Calculations on TaFe2Rh (I4/mmm) (on the lattice of CrFe2Rh) with DFT (PBEsol) (remark: without LO-TO splitting) yield a highest optical phonon frequency at Γ of 305 cm⁻¹.

With r2SCAN+SOC, we obtain for RhCu3 (P-6m2, No. 187) a formation energy of 0.05 eV per atom.

Calculations on LaTaNbRu3 (I4/mmm, No. 139) with r2SCAN+SOC yield a DOS within ~0.4 eV of EF of 0.574 states/eV per atom.

Calculations on gallium(III) selenide (Ga2Se3) (C2/m, No. 12) with DFT (LDA) yield a volume of 23.6 Å³/atom. Measurements on Ga2Se3 (Cc) find a volume of 24.56 Å³/atom (diffraction).

With DFT (LDA), we obtain for Ag2MgSnS3Se (Cm, No. 8) (remark: doubtful: the gap is so narrow that the bands may be inverted) a directional harmonic mean hole mass ⟨1/mh*⟩⁻¹ of 0.151 m_0.

With DFT (r2SCAN), we obtain for Al2Ga2Sb3P (Cmm2) an electron band mass of 0.15 m_0.

Calculations on sodium peroxide (NaO) (P-6m2, No. 187) with DFT (r2SCAN) yield an average electronic part of the relative permittivity of 2.418 and a n∞ (orientational average) of 1.555.

Calculations on InGe2Sb (I-42d) with SevenNet-l3i5 (machine-learned potential) yield a formation energy of 0.14 eV per atom.

With PBEsol on HSE06 bands + spin-orbit coupling, we obtain for ordered MgS0.5Te0.5 (I-42d, No. 122) an orientation-averaged electron mobility at 300 K of 319.4 cm²/Vs, a μn (⊥ c, T = 300 K) of 317.6 cm²/Vs and a c-axis component of the electron mobility tensor at 300 K of 322.8 cm²/Vs.

With DFT (r2SCAN), we obtain for BaIrGe3 (Fmm2) a DOS within ~0.4 eV of EF of 0.387 states/eV per atom.

Calculations on BaCa2Sb2 (P-3m1, No. 164) with DFT (LDA) yield a volume of 36.2 Å³/atom.

Calculations on V3Ag (Cmmm, No. 65) with HSE12s (remark: doubtful: it relaxed to a cell whose proportions differ from the given one's by over 8%) yield a transverse acoustic velocity vT in polycrystalline form of 2.459 km/s and a Debye temperature from elastic constants of 342.0 K.

Calculations on La2SbSe (P4/mmm, No. 123) with DFT (r2SCAN) yield a room-temperature resistivity of 26.4 μΩ·cm.

With DFT (PBEsol), we obtain for ScLiGaAl (Pmmm, No. 47) a compression modulus of 68 GPa.

Calculations on TaAu (Pmmn, No. 59) with DFT (LDA) yield a volume of 16.9 Å³/atom.

Calculations on TaNbMn (Imma) (on the lattice of TaVMn) with DFT (r2SCAN) yield a lowest zone-center optical phonon frequency (negative if imaginary) of 105.2 cm⁻¹.